Simulation summary

We ran GGA-PBEsol on AgSc2AsSe2 (space group I-4m2, tetragonal) (constrained to the AgGa2AsSe2 lattice) (remark: doubtful) and found that its mean electronic relative permittivity is 8.704 and its long-wavelength refractive index (mean over directions) is 2.950.
We ran N12 on SrPb2F6 (space group Immm, orthorhombic) and found that its mean electronic relative permittivity is 2.793 and its long-wavelength refractive index (mean over directions) is 1.671.
When BeZn3Te4 (space group P-43m) is calculated with GGA-PBEsol, the mean electronic relative permittivity is 8.592, the long-wavelength refractive index (mean over directions) is 2.931 and the birefringence (extraordinary less ordinary index) is 0.000.
When RbAuSeTe2 (space group C2/c, monoclinic) is calculated with GGA-PBEsol (remark: doubtful), the mean electronic relative permittivity is 14.36 and the long-wavelength refractive index (mean over directions) is 3.790.
When MgBeHg2Te4 (space group I-42m, tetragonal) is calculated with r²SCAN (remark: doubtful), the mean electronic relative permittivity is 8.907 and the long-wavelength refractive index (mean over directions) is 2.984.
When Ba2AlNbO6 (space group Fm-3m, cubic) is calculated with GGA-PBEsol, the mean electronic relative permittivity is 4.943, the mean lattice thermal conductivity at 300 K is 9.218 W/(m K), the mean lattice thermal conductivity at 300 K with a single isotope of each element is 9.251 W/(m K), the long-wavelength refractive index (mean over directions) is 2.223 and the birefringence (extraordinary less ordinary index) is 0.000.
We ran r²SCAN+D3(BJ) on CsKAuBi (space group Ama2, orthorhombic) and found that its mean electronic relative permittivity is 7.548 and its long-wavelength refractive index (mean over directions) is 2.747.
When YGaF6 (space group Fm-3m, cubic) is calculated with GGA-PBEsol, the mean electronic relative permittivity is 2.060, the long-wavelength refractive index (mean over directions) is 1.435 and the birefringence (extraordinary less ordinary index) is 0.000.
We ran GGA-PBEsol on Cs3Ag2Cl2Br3 (space group I4/mmm, tetragonal) (-2% uniaxial deformation along [110]) and found that its mean electronic relative permittivity is 3.252 and its long-wavelength refractive index (mean over directions) is 1.803.
We ran GGA-PBEsol on ScAlB2N4 (space group Pm, monoclinic) and found that its mean electronic relative permittivity is 6.160, its long-wavelength refractive index (mean over directions) is 2.482 and its lowest optical phonon at the zone centre (negative if imaginary) is 62.92 cm⁻¹.
We ran GGA-PBEsol on CsRbK2S2 (space group P4mm) and found that its mean electronic relative permittivity is 3.635, its long-wavelength refractive index (mean over directions) is 1.907 and its birefringence (extraordinary less ordinary index) is 0.052.
We ran r²SCAN on Li2AlGaI8 (space group C2, monoclinic) and found that its mean electronic relative permittivity is 3.338 and its long-wavelength refractive index (mean over directions) is 1.827.
When Ca2SnS3 (space group C2/c, monoclinic) (constrained to the Sr2SnS3 lattice) is calculated with r²SCAN, the mean electronic relative permittivity is 6.162 and the long-wavelength refractive index (mean over directions) is 2.482.
We ran SOGGA11 on AlInN2 (space group P-4m2, tetragonal) (+3% uniaxial deformation along [100]) (remark: doubtful) and found that its mean electronic relative permittivity is 6.179 and its long-wavelength refractive index (mean over directions) is 2.486.
When LiBa2AgP2 (space group P-6m2, hexagonal) is calculated with GGA-PBEsol (remark: doubtful), the mean electronic relative permittivity is 11.27 and the long-wavelength refractive index (mean over directions) is 3.357.
When MgGa2SnN4 (space group I-42m, tetragonal) is calculated with GGA-PBEsol (remark: doubtful), the mean electronic relative permittivity is 6.417 and the long-wavelength refractive index (mean over directions) is 2.533.
When Hf2PbGeO8 (space group Cmmm) is calculated with GGA-PBEsol (remark: doubtful), the mean electronic relative permittivity is 5.349, the mean lattice thermal conductivity at 300 K is 13.49 W/(m K), the mean lattice thermal conductivity at 300 K with a single isotope of each element is 13.57 W/(m K) and the long-wavelength refractive index (mean over directions) is 2.313.
We ran GGA-PBEsol on InGaAl2N3As (space group Cm, monoclinic) (remark: doubtful) and found that its mean electronic relative permittivity is 8.529 and its long-wavelength refractive index (mean over directions) is 2.921.
We ran r²SCAN+D4 on Rb3CdH5 (space group I4/mcm) (+1.6% biaxial strain in the (001) plane) and found that its mean electronic relative permittivity is 2.877, its long-wavelength refractive index (mean over directions) is 1.696 and its birefringence (extraordinary less ordinary index) is 0.021.
We ran GGA-PBEsol on KRhTe2 (space group R-3m, rhombohedral) (remark: doubtful) and found that its mean electronic relative permittivity is 16.65 and its long-wavelength refractive index (mean over directions) is 4.081.
Experimentally, ZnSiAs2 (I-42d) has an electronic permittivity of 10.475 (along c) and a refractive index of 3.1 (experimental value quoted from a compilation). We ran r²SCAN on ZnSiAs2 (space group Pna21, orthorhombic) and found that its mean electronic relative permittivity is 10.66 and its long-wavelength refractive index (mean over directions) is 3.265.
We ran GGA-PBEsol on Rb2Mg2PSb (space group P4mm, tetragonal) (remark: doubtful) and found that its mean electronic relative permittivity is 7.229, its mean lattice thermal conductivity at 300 K is 2.101 W/(m K), its lattice thermal conductivity across the c axis at 300 K is 2.738 W/(m K), its lattice thermal conductivity along the c axis at 300 K is 0.827 W/(m K), its mean lattice thermal conductivity at 300 K with a single isotope of each element is 2.130 W/(m K) and its long-wavelength refractive index (mean over directions) is 2.689.
When SnPbAuBr7 (space group P1, triclinic) is calculated with GGA-PBEsol (remark: doubtful), the mean electronic relative permittivity is 6.403 and the long-wavelength refractive index (mean over directions) is 2.530.
We ran r²SCAN on MgCdZn3Se5 (space group R3m) (on the lattice of MgCdZn3S5) and found that its mean electronic relative permittivity is 5.909 and its long-wavelength refractive index (mean over directions) is 2.431.
We ran SOGGA on InAl3P2As2 (space group R3m, rhombohedral) (at a pressure of 4 GPa) and found that its mean electronic relative permittivity is 9.488, its long-wavelength refractive index (mean over directions) is 3.080 and its birefringence (extraordinary less ordinary index) is 0.025.
As measured, In2O3 (Ia-3) has an electronic permittivity of 4.5 and a refractive index of 1.95 (at 1250 nm). We ran r²SCAN+D3(BJ) on In2O3 (space group C2/m, monoclinic) and found that its mean electronic relative permittivity is 4.852 and its long-wavelength refractive index (mean over directions) is 2.203.
When GaAl4Sb5 (space group I-4m2, tetragonal) is calculated with HLE16 (remark: doubtful), the mean electronic relative permittivity is 11.03 and the long-wavelength refractive index (mean over directions) is 3.321.
We ran r²SCAN+D4 on ZnAgCl3 (space group P-31m, trigonal) and found that its mean electronic relative permittivity is 3.679, its long-wavelength refractive index (mean over directions) is 1.918 and its birefringence (extraordinary less ordinary index) is -0.128.
When K5AuBr4 (space group C2/m, monoclinic) is calculated with r²SCAN, the mean electronic relative permittivity is 2.688 and the long-wavelength refractive index (mean over directions) is 1.640.
We ran r²SCAN+D4 on Cs2Rb3AgO2Te (space group Pmm2, orthorhombic) and found that its mean electronic relative permittivity is 3.352 and its long-wavelength refractive index (mean over directions) is 1.831.
When Cd2Si2P3As (space group C2, monoclinic) is calculated with GGA-PBEsol (remark: doubtful), the mean electronic relative permittivity is 11.64 and the long-wavelength refractive index (mean over directions) is 3.412.
We ran AK13 on SrCaMgTe3 (space group C2/c, monoclinic) and found that its mean electronic relative permittivity is 5.529 and its long-wavelength refractive index (mean over directions) is 2.352.